PBE0@PBE gives aluminum arsenate (AlAsO4) (space group P3_121) ((0001) biaxial strain, ε_∥ = +4.5%, ε_⊥ = 0) a calculated direct band gap of 6.695 eV.
GGA-PBE predicts that ordered AlSb0.25As0.75 (space group P-43m) has a calculated direct band gap of 0.722 eV.
Measurements on unstrained Cu2O (cuprite, Pn-3m) find a band gap of 2.17 eV. GW (G0W0@PBE) predicts that cuprite (cuprous oxide) (+3% axial strain along [111] at fixed cross-section) has a calculated direct band gap of 1.141 eV.
HSE06@PBE gives ordered Ba0.5Sr0.5ZrO3 (space group R3m) ((0001) biaxial strain, ε_∥ = +2.25%, ε_⊥ = 0) a calculated direct band gap of 5.028 eV.
Experimentally, SnS (Pnma) has a smallest direct gap of 1.28 eV (orthorhombic puckered-layer (Pmcn), 300 K, polarized reflection/transmission). HSE06 hybrid DFT predicts that alpha-tin monosulfide has a calculated direct band gap of 1.566 eV.
In experiments on YTaO4 (C2/c), the band gap is 5.0 eV (transmittance). HSE06 hybrid DFT gives yttrium tantalate (YTaO4) (space group Cmmm) a calculated direct band gap of 3.934 eV.
GW (G0W0@PBE) gives sodium hydroxide (NaOH) (space group R3m) a calculated direct band gap of 6.317 eV.
SCAN gives Rb4SnO4 (rubidium tin oxide) (space group P-1) a calculated direct band gap of 2.647 eV.
DFT-LDA predicts that rhombohedral AgBiSe2 (space group R-3m) (+3% uniaxial strain along [0001], other dimensions held) (remark: doubtful: the gap is so narrow that the bands may be crossed or inverted) has a calculated direct band gap of 0.819 eV.
vdW-DF-cx predicts that Sc5AlN6 (scandium aluminum nitride) (space group P31m) (in the Ga5AlN6 lattice) has a calculated direct band gap of 3.027 eV.
GGA-PBEsol predicts that Ga5AlAs6 (gallium aluminum arsenide) (space group R3) has a calculated direct band gap of 0.573 eV.
Experiment gives WSSe (alloy, P63/mmc) an optical gap of 1.77 eV (1 layer, micro-photoluminescence peak). DFT-LDA predicts that 2H-WSSe (space group P63mc) has a calculated direct band gap of 1.700 eV.
PBE0@PBE gives Lu2NAs (space group P3m1) a calculated direct band gap of 2.312 eV.
GGA-PBEsol predicts that B2SbAs (space group P-4m2) has a calculated direct band gap of 0.809 eV.
DFT-LDA gives Al2ScIn3N6 (aluminum scandium indium nitride) (space group C2) a calculated direct band gap of 2.039 eV.
GGA-PBEsol predicts that ordered Sn1.5Ge1.5N4 (space group P-6) (+2% axial strain along [1-100] at fixed cross-section) has a calculated direct band gap of 0.623 eV.